Crystal, Symmetry, Method, Remark, Result, expt.
C20H8F2Mn2O8S2, P-1, LDA+U, doubtful, electron band mass 7.11 m0, -
L10 CoPt, P4/mmm, MEAM (force field), -, average volume per atom 13.5 Å3/atom, volume = 13.34 Å³/atom (diffraction)